DFT results

| crystal | space group | case | expt. | theory | remark | highest zone-center phonon [cm-1] |
|---|---|---|---|---|---|---|
| Bi5SbSe6 | P3m1 | - | - | SevenNet-0+D3(BJ) (machine-learned potential) | without LO-TO splitting | 169 |
| anti-CdCl2-type cesium oxide | - | (0001) biaxial strain, ε = -1.2% | - | r²SCAN | without LO-TO splitting | 292 |
| MoSeTe | - | atomically thin sheet | - | GGA-PBEsol | without LO-TO splitting | 326 |
| indium monosulfide | - | atomically thin sheet, +1.5% in-plane biaxial strain | - | revPBE+D3(BJ) | without LO-TO splitting | 284 |
| ordered BaZr₀.₅Ti₀.₅O₃ | Pmm2, #25 | - | - | GGA-PBEsol | without LO-TO splitting | 707 |
| magnesium tin nitride | R3m, #160 | (112̄0) biaxial strain, ε = +3% | - | GGA-PBEsol | without LO-TO splitting | 638 |
| ordered GaP₀.₇₅Sb₀.₂₅ | Amm2, #38 | - | - | GGA-PBE | without LO-TO splitting | 359 |
| indium arsenide | - | uniaxial [111] strain of +0.75% | unstrained InAs (zinc blende, F-43m): highest zone-centre phonon 218.7 cm⁻¹ (300 K, micro-Raman backscattering) | GFN1-xTB (tight binding) | without LO-TO splitting | 227 |
| CoNiSi₄ | P4/mmm, #123 | (001) biaxial strain, ε = -4.5% | - | GGA-PBE | without LO-TO splitting | 431 |
| titanium monosilicide | Cmmm, #65 | - | - | GGA-PBEsol | without LO-TO splitting | 366 |
| ordered IrPtGe₀.₅Si₀.₅ | P3m1, #156 | - | - | PET-OMat-S (machine-learned potential) | without LO-TO splitting | 351 |
| ordered Ta₀.₅Nb₀.₅Sb | Imm2, #44 | - | - | GGA-PBEsol | without LO-TO splitting | 239 |
| NbAl₂ | I4/mmm, #139 | at 6 gigapascals | - | GGA-PBE | without LO-TO splitting | 347 |
| ZrNb₃O₈ | C222, #21 | - | - | MACE-MPA-0 (machine-learned potential) | without LO-TO splitting | 571 |
| SrAl2Te4 | I422 | on the lattice of BaAl2Te4 | - | PET-OMat-S (machine-learned potential) | without LO-TO splitting | 337 |
| NbZrC₂ | P4/mmm, #123 | - | - | r²SCAN | without LO-TO splitting | 618 |
| PtTi | Pm3̄m, #221 | keeping the NiTi lattice | - | EAM (force field) | without LO-TO splitting | 256 |
| scandium aluminate | R3c, #161 | at 2 gigapascals | - | MACE-MPA-0 (machine-learned potential) | without LO-TO splitting | 705 |
| Pb₂SnSe₃ | Immm, #71 | - | - | DFT-LDA | without LO-TO splitting | 141 |
| AuCu3-type YSn3 | Pm-3m | -2.4% uniaxial strain along [111] | - | optB88-vdW | without LO-TO splitting | 141 |
| HgCdO2 | R3m | on the lattice of HgZnO2 | - | SevenNet-l3i5 (machine-learned potential) | without LO-TO splitting | 574 |
| beta′-AuZn | - | - | - | PBE+D4 | without LO-TO splitting | 158 |
| Fe₅Co₃Ni₂ | Cmmm, #65 | - | - | EAM (force field) | doubtful: it relaxed to a cell whose proportions differ from the given one's by over 8%; without LO-TO splitting | 314 |
| rock salt indium monotelluride | - | at 1 gigapascals | - | PBEsol+D3 | without LO-TO splitting | 98 |